Computed values

A Sn(Zn) center in Sc4Ru2ZnGa (R-3m, no. 166) (site fraction 1/4) was studied in DFT (r2SCAN), where its substitution energy E_sub equals -0.2 eV.
A (010)-oriented surface of IrCo5 (Cm, no. 8) (7.6-Å-thick slab) was studied in DFT-PBEsol, where its average nearest-neighbor distance ⟨d_NN⟩ equals 2.394 Å, its film thickness (nucleus to nucleus) equals 6.391 Å and its shortest interatomic contact equals 2.332 Å.
HfNi6Sb (P4/mmm, no. 123) was studied in HISS, where its DOS within ~0.4 eV of E_F equals 0.332 states/eV per atom.
La2ScFeO6 (P-1, no. 2) was studied in TASK (remark: not the ground state), where its maximum local spin moment equals 4.225 μ_B.
Within r2SCAN+SOC, a neutral H(i) center in LaCuGa (P31m, no. 157) (calculated in a cell of 27 atoms) is found to have a DOS within ~0.4 eV of E_F of 0.501 states/eV per atom.
A (010)-oriented surface of PtNi2Cu3 (Cm, no. 8) (6.5-Å-thick slab) was studied in DFT (r2SCAN), where its DOS within ~0.2 eV of E_F equals 0.686 states/eV per atom, its degree of spin polarisation around E_F equals -39.11 % and its maximum local spin moment equals 0.873 μ_B.
Within SevenNet-l3i5 (machine-learned potential), a (001)-oriented surface of Ti3Ni (Cmcm, no. 63) (8.2-Å-thick slab) is found to have a surface energy per unit area of 1.2 J m-2.
NaFeF3 (Pnma, no. 62) was studied in DFT (r2SCAN), where its maximum local spin moment equals 3.553 μ_B. Experimentally, NaFeF3 (Pnma) has an ordered moment of 4.25 μB (for Fe, at 2 K, by neutron diffraction, on a powder).
Within DFT (r2SCAN), a Ni(Al) center in Al6Ge5 (R-3c, no. 167) (site fraction 1/24) is found to have a cell parameter a of 11.36 Å, a unit cell dimension c of 11.69 Å, a mean dopant–neighbour distance over the 5 closest atoms of 2.432 Å and a change in cell volume per atom of -0.997 %.
A (110)-oriented surface of VPt4 (I4/m, no. 87) (8.7-Å-thick slab) was studied in hybrid DFT (HSE06), where its WF equals 5.0 eV.
A Cd(Ga) center in GaAl3Sb4 (P3m1, no. 156) (site fraction 1/4) was studied in DFT (r2SCAN), where its cell parameter a equals 4.356 Å, its unit cell dimension c equals 14.45 Å, its mean dopant–neighbour distance over the 4 closest atoms equals 2.772 Å and its change in cell volume per atom equals 0.906 %.
A neutral Ti(Hf) center (site 2 of 4) in a sheet of Hf4TiSSe9 (calculated in a cell of 30 atoms) was studied in DFT-PBEsol, where its EA equals 5.2 eV.
Within DFT-PBEsol, Pt2Co4NiIr3Al10 (Cm, no. 8) is found to have a DOS within ~0.4 eV of E_F of 0.463 states/eV per atom, a degree of spin polarisation around E_F of 4.66 % and a maximum local spin moment of 0.770 μ_B.
Within DFT (LDA), a neutral V(Au) center in TiFe4Au (F-43m, no. 216) (calculated in a cell of 24 atoms) is found to have a DOS within ~0.4 eV of E_F of 1.128 states/eV per atom, a degree of spin polarisation around E_F of -9.08 %, a cell spin magnetic moment of 23.49 μ_B and a maximum local spin moment of 1.750 μ_B.
Within SOGGA, Ti8Al7Ge (Imma, no. 74) (pair in the far arrangement) is found to have a DOS within ~0.4 eV of E_F of 0.846 states/eV per atom.
A Si(O) center in LiNbO3-type LiTaO3 (site fraction 1/24) was studied in hybrid DFT (HSE06) (remark: doubtful: a label or description may not fit the structure that was computed), where its mean dopant–neighbour distance over the 4 closest atoms equals 2.247 Å.